First-principles data

orthorhombic GeTi2O6 (C222)
functional: HSEsol
calculated lowest direct bandgap: 5.279 eV

tetragonal Hf2GeSiO8 (I-4m2), applied [110]–[001] shear of +3%
functional: HSE06@PBE
calculated lowest direct bandgap: 6.777 eV

hexagonal Na3P
functional: PBE0
calculated lowest direct bandgap: 1.785 eV

zincospiroffite (Zn2Te3O8), (001) in-plane biaxial strain of +3%, no out-of-plane cell relaxation
functional: LAK
calculated lowest direct bandgap: 3.932 eV

monoclinic V2GaAlSe8 (C2), -0.75% (001) biaxial strain
functional: r2SCAN+D3(BJ)-ATM
calculated lowest direct bandgap: 0.354 eV

monoclinic Zn3CdS4 (Pm)
functional: HSE06
calculated lowest direct bandgap: 3.041 eV
experimental value: Cd0.25Zn0.75S (alloy, P63mc): band gap = 3.2 eV (film, optical absorption)

GeSi2O6 (C2), +2.4% biaxial strain in the (001) plane, other dimensions held
functional: PBE
calculated lowest direct bandgap: 4.662 eV

Rb2PdI6 (Fm-3m), +1.5% uniaxial strain along [111]
functional: HSE06+D3(BJ)
calculated lowest direct bandgap: 0.418 eV

rock-salt SrSe (Fm-3m)
functional: GW (G₀W₀@PBE)
calculated lowest direct bandgap: 4.168 eV
experimental value: smallest direct gap = 4.47 eV (NaCl type, single crystal, 2 K, direct gap at X point)

tetragonal MgLiP (P4/nmm)
functional: GW (G₀W₀@LDA)
calculated lowest direct bandgap: 2.643 eV

orthorhombic TiHfO4 (Pnc2), +1.2% (001) biaxial strain
functional: PBE
calculated lowest direct bandgap: 3.007 eV

tetragonal Sn3SrBa2O9 (P4/mmm), -3% (001) biaxial strain
functional: HSE06@PBE
calculated lowest direct bandgap: 3.933 eV